Calculated properties

We ran PBE on Li2SrTaNbO7 [P4/nmm] and found that its electron effective mass is 0.42 m_e.

We ran PET-OMat-S (machine-learned potential) on orthorhombic Cu-Ni-Sn compound Cu2NiSn [Cmcm] (-1% biaxial strain parallel to (001)) and found that its volume is 13.7 Å³/atom. In the lab, unstrained Cu2NiSn (Fm-3m) shows a volume of 13.26 Å³/atom (diffraction).